Compound	Space group	Method	Volume [Å³/atom]	experimental value
Ba1 Cs2 O2	P3̄m1, no. 164	r²SCAN+rVV10	27.1	-
Th2CoIrSi2	Cm	r2SCAN meta-GGA	20.1	-
Na2Ba4O	C222	r²SCAN+rVV10	49.7	-
TaHS	R-3m	r2SCAN meta-GGA	13.8	-
NbSbO4	Cc	r2SCAN meta-GGA	13.7	NbSbO4 (Pna21): volume = 13.47 Å³/atom (diffraction)
LaOsI	R-3m	r²SCAN+rVV10	31.7	-
NaBiS2	P4/nmm	r²SCAN+rVV10	23.9	-
Pd5InGe	P4/mmm	r2SCAN meta-GGA	16.1	-
CsTlI2F4	R-3m	r2SCAN meta-GGA	25.0	-
KZn(SO4)F	P63	r2SCAN meta-GGA	15.2	-
Ti4NbC4N	C2/m	r2SCAN meta-GGA	10.2	-
Mg1 Ru2 Y2	I4/mmm, no. 139	r2SCAN meta-GGA	21.1	-
Cu3 Na1 Pb5	P6/mmm, no. 191	r2SCAN meta-GGA	25.0	-
Ca2 Mg1 O6 W1	P2₁/c, no. 14	r2SCAN meta-GGA	11.6	volume = 11.60 Å³/atom (293 K, diffraction)
Fe6 O7 Zn1	P6̄, no. 174	r²SCAN+U	11.8	-
Al2 Cu1 Y1	Cmcm, no. 63	r2SCAN meta-GGA	18.1	-
I1 Ru1 Th1	P3̄m1, no. 164	r2SCAN meta-GGA	31.9	-
F6 Hg1 Ta1	C2/m, no. 12	HSE06 hybrid DFT	21.5	-
AlBS3	P-31m	r²SCAN+D4	17.6	-
O6 Sb1 Y1 Zn2	R3, no. 146	HSE06 hybrid DFT	11.9	-
Pd1 Sb2	Pnnm, no. 58	r2SCAN meta-GGA	23.9	Pd1 Sb2 (Pa-3): volume = 22.51 Å³/atom (diffraction)
B2 Li2 S5	Cmcm, no. 63	r2SCAN meta-GGA	19.8	volume = 19.45 Å³/atom (diffraction)
Ce1 N2 Te1 Th1	Cmmm, no. 65	r2SCAN meta-GGA	21.4	-
Ag1 Bi1 Te3	R3m, no. 160	DFT (PBEsol)	31.2	-